crystal & symmetry & case & functional & remark & result & observed \\
\hline
wurtzite ZnO & P63mc & - & DFT (PBE) & doubtful & relative permittivity εr (electronic contribution, averaged over directions) 5.493 & electronic permittivity = 3.72 (wurtzite, low temperature) \\
orthorhombic CoRu₃ & Imm2, #44 & uniaxial [010] strain of +1.5% & DFT-LDA & - & computed band-gap energy 0.00 eV & - \\
rhombohedral VTi₃C₂N₂ & R3̄m, #166 & - & PET-OMAD-S (machine-learned potential) & - & frequency of the lowest Γ-point optical mode (negative values denote imaginary frequencies) 165.9 cm-1 & - \\
B1 YN & - & - & GW (G0W0 from LDA) & - & computed band-gap energy 0.84 eV & band gap = 1.5 eV \\
monoclinic GeSi₂O₆ & C2, #5 & - & DFT (PBEsol) & - & theoretical density 3.170 g/cm³; mean distance to the closest neighbouring atom 1.639 Å; unit-cell parameter a 8.665 Å; b-axis length 4.932 Å; c-axis length 5.511 Å; lattice parameter β (conventional cell) 90.65 deg & - \\
monoclinic NiPtCo₂ & C2/m, #12 & (001) in-plane biaxial strain of +3.6% & SCAN & - & total magnetic moment per atom 1.25 μB/atom & - \\
wurtzite CdTe & - & - & DFT (PBEsol) & - & average volume per atom 34.2 Å^3/atom & CdTe (F-43m): volume = 34.01 Å³/atom (diffraction) \\
tetragonal ordered Hf₀.₅Zr₀.₅O₂ & P4̄m2, #115 & (001) in-plane biaxial strain of -1.6% & DFT (PBE) & - & me* 0.92 m0 & - \\
SrSnO2 & Cmc21 & - & HSE06 hybrid DFT & - & computed band-gap energy 1.60 eV & - \\
trigonal AlIn₅N₆ & P3m1, #156 & (0001) in-plane biaxial strain of -1.5% & PET-MAD-S 1.6 (machine-learned potential) & - & strain energy 5.737 meV/atom; mean biaxial stress (tension positive) -4.276 GPa & - \\
MnFe2Pd4Ni5 & Pmm2 & - & DFT (PBEsol) & - & average volume per atom 12.3 Å^3/atom & - \\
tetragonal Pb₃Si & P4̄m2, #115 & - & PET-OMAD-S (machine-learned potential) & - & isotropic shear modulus μ (Hill approximation) 10.71 GPa; isotropic Young's modulus in the Voigt–Reuss–Hill (VRH) scheme 29.17 GPa; C11 48.85 GPa; C12 25.16 GPa; C13 30.87 GPa; C33 45.43 GPa & - \\